Simulation summary

Calculations on XeBr₂ (No. 64) (spin polarization neglected) with r2SCAN+rVV10 yield a theoretical least direct gap of 1.44 eV.

Calculations on Fe₃Ru₃Ag (No. 156) with r2SCAN (remark: the magnetic order is undecided) yield a magnetic moment of 1.21 μB per atom.

With r2SCAN, we obtain for CrB-type ScSi a bulk modulus of 107 GPa.

Calculations on In₂Al (No. 11) with r2SCAN yield a formation energy of 0.02 eV per atom.

Calculations on Cs₈CrO₅(N₃)₃F (No. 1) with r2SCAN+rVV10 yield a magnetic moment of 0.00 μB per atom.

With r2SCAN, we obtain for BaMg2Sn (Cmcm) a volume of 30.2 Å³ per atom.

With r2SCAN+rVV10, we obtain for Ir₂WO₇ (No. 14) (remark: the magnetic order is undecided) a largest atomic moment of 0.25 μB, a magnetisation of 0.00 T, a size of the spin polarisation at Fermi level of 0.00 % and a lead of parallel spins over the best other order of -1 meV per magnetic atom.

Calculations on MoGaB (No. 65) with r2SCAN yield a density of 7.43 g/cm³, a cohesive energy of 5.18 eV/atom and a states at Fermi level of 0.363 per eV per atom.

With r2SCANh, we obtain for PbTiO₃ (No. 13) a formation energy of -2.50 eV per atom. In experiments on PbTiO3 (macedonite, P4mm), the formation enthalpy is -1198.7 kJ/mol (298.15 K).

Calculations on PuNi3-type ThFe₃ (No. 166) with r2SCAN yield a bulk modulus of 108 GPa.

With HSE06, we obtain for CuNiF7 (Imma) a theoretical least direct gap of 1.86 eV.

With r2SCANh, we obtain for Y₃Si₅ON₉ (No. 57) a theoretical least direct gap of 4.20 eV, a theoretical band gap with spin-orbit coupling of 3.70 eV, a density of 4.28 g/cm³ and an energy above competing phases of -27 meV/atom. When Y3Si5ON9 (Pbcm) is measured, the band gap is 4.0 eV (powder).

Calculations on InS (No. 12) with r2SCAN+rVV10 yield a formation energy of -0.63 eV per atom. As measured, InS (Pnnm) has a formation enthalpy of -32 kcal/mol (298 K).

Calculations on BaO (No. 216) with r2SCAN, at 300 K with vibrations yield a volume at 300 K with vibrations by r2SCAN of 26.16 Å³ per atom.

Calculations on Ta2VBi (P4/mmm) with r2SCAN+rVV10 yield a volume of 20.2 Å³ per atom.

With r2SCAN+U, we obtain for La₇Ti₄OsO₂₁ (No. 165) a largest atomic moment of 1.32 μB, a magnetisation of 0.00 T and a lead of parallel spins over the best other order of -19 meV per magnetic atom.

Calculations on AlF (P321) with r2SCAN yield a density of 2.98 g/cm³, an energy above competing phases of 63 meV/atom, a cohesive energy of 4.75 eV/atom and a states at Fermi level of 0.11 per eV per atom.

Calculations on Hf₃O₄H₄ (No. 13) with r2SCAN yield a formation energy of -2.21 eV per atom.

With r2SCAN+U, we obtain for CdGe₂VO₆ (No. 146) (remark: the magnetic order is undecided) a magnetic moment of 0.00 μB per atom.

With r2SCAN+rVV10, we obtain for CoBi₃ (No. 13) a formation energy of 0.19 eV per atom.

With r2SCAN, we obtain for double perovskite Ca₂ScOsO₆ a volume of 11.9 Å³ per atom.

With HSE06, we obtain for ZrRuO₄ (No. 109) a theoretical least direct gap of 1.79 eV, a density of 6.09 g/cm³ and an energy above competing phases of 103 meV/atom.

Calculations on LaAlZrO5 (P4/nmm) with r2SCAN yield a density of 5.59 g/cm³, an energy above competing phases of 206 meV/atom and a cohesive energy of 6.88 eV/atom.

Calculations on BiInTe3 (R-3m) with r2SCAN+rVV10 yield a volume of 32.9 Å³ per atom.

Calculations on the (11-20) surface of Fe6InSn (P-6m2) with r2SCAN yield a surface energy of 1.48 J/m².

Calculations on B6O (R-3m) with diffusion Monte Carlo on cohesion (with LDA's fixed nodes, against r2SCAN) yield a correction by diffusion Monte Carlo to the cohesive energy of -0.17 eV per atom.

Calculations on LaTiSbS₆ (No. 62) with r2SCAN+rVV10 yield a theoretical band gap of 0.94 eV.

With r2SCAN, we obtain for the (112) surface of Cr2P (Pnma) a surface energy of 1.33 J/m².

With r2SCAN, we obtain for Sr₂SnWO₆ (No. 193) a density of 4.89 g/cm³, an energy above competing phases of 307 meV/atom and a cohesive energy of 5.56 eV/atom.

With PBE0, we obtain for SiCO₄ (No. 82) a magnetic moment of 0.00 μB per atom.

Calculations on Cs₃Cd₂NbS₆ (No. 15) with r2SCAN+rVV10 yield a volume of 32.7 Å³ per atom.

Calculations on GaHfHO₃ (No. 61) with r2SCAN yield a magnetic moment of 0.00 μB per atom.